Calculated properties

| Crystal | Space group | Case | Method | Remark | Result | measured |
|---|---|---|---|---|---|---|
| TaTi2Co8Ni | Pmm2 | - | DFT (PBEsol) | - | D(E) averaged from about 0.4 eV below to about 0.4 eV above EF 1.006 states/eV per atom; spin polarisation near the Fermi level -55.95 %; maximum spin magnetic moment on a single atom 1.084 μ_B | - |
| HfSnSe2Te2 | - | sheet | HSE03 | - | calculated band gap 0.00 eV | - |
| CSi2N4 | P21/m | - | GFN1-xTB (tight binding) | - | frequency of the lowest Γ-point optical mode (negative values denote imaginary frequencies) 170.1 1/cm | - |
| AlB5N6 | P-62m | - | revTPSS | doubtful: it includes the strain energy of another functional's geometry | ΔEf -1.00 eV/atom | - |
| fcc scandium | - | - | DFT (PBEsol) | - | D(E) averaged from about 0.2 eV below to about 0.2 eV above EF 1.849 states/eV per atom; Fermi velocity averaged over the Fermi surface 2.729 10⁵ m/s; Voigt–Reuss–Hill shear modulus 24.78 GPa; VRH Young's modulus 64.51 GPa; elastic stiffness coefficient c11 73.94 GPa; elastic stiffness coefficient c12 44.38 GPa | Sc (P63/mmc): shear modulus 29 GPa (polycrystal, 296 K), Young's modulus 74.4 GPa (CRC handbook value) |
| ordered In0.75Al0.25P | Cm | uniaxial strain ε = -2.4% along [001] | DFT (r2SCAN) | - | calculated lowest direct bandgap 1.559 eV | In0.75Al0.25P (alloy, P63mc): band gap 2.05 eV (nanostructure, 300 K, cathodoluminescence) |
| rock-salt scandium antimonide | - | - | DFT (PBE) | - | atomic volume 25.5 Å³/atom | volume 25.05 Å³/atom (diffraction) |
| Zr3TiO8 | P-4m2 | at 7.5 GPa | revPBE | - | atomic volume 10.9 Å³/atom | - |
| YInN2 | P4/nmm | - | PET-MAD-S 1.6 (machine-learned potential) | - | elastic stiffness coefficient c44 115.4 GPa; Poisson's ratio (Voigt–Reuss–Hill average) 0.223; polycrystalline longitudinal sound velocity 6.475 km s⁻¹; transverse wave speed cT in a polycrystalline solid 3.867 km s⁻¹; Debye characteristic temperature from elastic data 532.6 K | - |
| Mg2SnGeO6 | R3 | - | DFT (PBEsol) | - | me* 0.29 m_e | - |
| Ag3LiS2 | Ibam | uniaxial strain ε = -1.5% along [100] | DFT (PBEsol) | - | longest center-to-vertex distance in the Li coordination polyhedron 2.418 Å | - |
| Zn5SSe3Te | Imm2 | +1.6% biaxial strain in the (001) plane, other dimensions held | DFT (PBE) | - | avg. NN distance rNN 2.504 Å; distance from selenium to the closest atom in its first coordination shell 2.511 Å; longest center-to-vertex distance in the Se coordination polyhedron 2.519 Å | - |
| LiBiCl4 | - | sheet | DFT (PBEsol) | - | CBM depth below vacuum 4.57 eV | - |
| strontium hafnate | Imma | - | DFT (PBEsol) | - | frequency of the lowest Γ-point optical mode (negative values denote imaginary frequencies) 72.39 1/cm; mean electronic dielectric constant ε∞ 4.435; zero-frequency electronic refractive index (directional average) 2.106 | - |
| SnSi2CGe2 | P3m1 | - | DFT (LDA) | doubtful: it includes the strain energy of another functional's geometry | ΔEf 0.47 eV/atom | - |
| Rb2InScSe4 | I-42m | - | DFT (LDA) | - | calculated band gap 2.17 eV | - |
| Ni3Sn2Sb2 | Cm | -2.4% biaxial strain in the (001) plane, other dimensions held | PET-OMat-S (machine-learned potential) | - | total energy per atom referenced to zero strain 15.81 meV atom⁻¹; mean in-plane stress σ∥ (positive = tensile) -6.103 GPa | - |
| GaAl2P2Sb | P3m1 | - | DFT (PBEsol) | - | Voigt–Reuss–Hill shear modulus 36.46 GPa; VRH Young's modulus 93.15 GPa; elastic stiffness coefficient c11 120.9 GPa; elastic stiffness coefficient c12 46.30 GPa; elastic stiffness coefficient c13 37.08 GPa; elastic stiffness coefficient c33 145.5 GPa | - |
| Mg4TeO7 | F-43m | - | PET-OMat-S (machine-learned potential) | - | atomic volume 13.6 Å³/atom | - |
| HfNb3N4 | P-6m2 | -2.25% biaxial strain in the (10-10) plane | DFT (PBE) | - | D(E) averaged from about 0.2 eV below to about 0.2 eV above EF 0.203 states/eV per atom | - |
| Cr4Ir2O9F2 | C2/m | - | DFT (r2SCAN) | - | maximum spin magnetic moment on a single atom 2.710 μ_B | - |
| YScTa2O8 | C2 | - | MACE-MPA-0 (machine-learned potential) | - | atomic volume 12.0 Å³/atom | - |
| CeZn5 | P6/mmm | -1.2% biaxial strain in the (11-20) plane | DFT (PBEsol) | doubtful | D(E) averaged from about 0.2 eV below to about 0.2 eV above EF 1.236 states/eV per atom; spin polarisation near the Fermi level 53.37 % | - |
| YScGaN3 | P3m1 | -1% uniaxial strain along [11-20] | hybrid DFT (HSE06) | - | calculated band gap 1.81 eV | - |
| WTaSeTe3 | Pm | - | PBE+D3(BJ) | - | ΔEf -0.28 eV/atom | - |
| γ-indium monoselenide | - | - | PBE+D3(BJ) | - | lattice constant a 4.038 Å; length of lattice vector c 24.92 Å; ρ_calc 5.488 g/cm3; avg. NN distance rNN 2.662 Å | a = 4.02, c = 25.05 Å (rhombohedral), density 5.53 g/cm³ (rhombohedral) |
| B11 TiAg | P4/nmm | - | DFT (r2SCAN) | - | atomic volume 17.2 Å³/atom | TiAg (P4/mmm): volume 17.17 Å³/atom (diffraction) |
| BaTiO3 | Amm2 | - | DFT (PBEsol) | doubtful: it includes the strain energy of another functional's geometry | structural energy difference relative to the P4mm form -0.77 meV atom⁻¹ | - |
| Rb2Se3 | Cmc21 | - | HSE06@PBE | - | calculated lowest direct bandgap 1.472 eV | - |
| InGa2P3 | Imm2 | - | PBEsol+D3(BJ) | - | atomic volume 21.6 Å³/atom | - |
| BST50 | Amm2 | uniaxial strain ε = -1% along [100] | rigid-ion Morse (force field) | doubtful | total energy per atom referenced to zero strain 0.556 meV atom⁻¹; σ (uniaxial, tension positive) -1.498 GPa | - |
| ordered InAs0.5Sb0.5 | Pmn21 | - | DFT (PBE) | - | atomic volume 32.9 Å³/atom | - |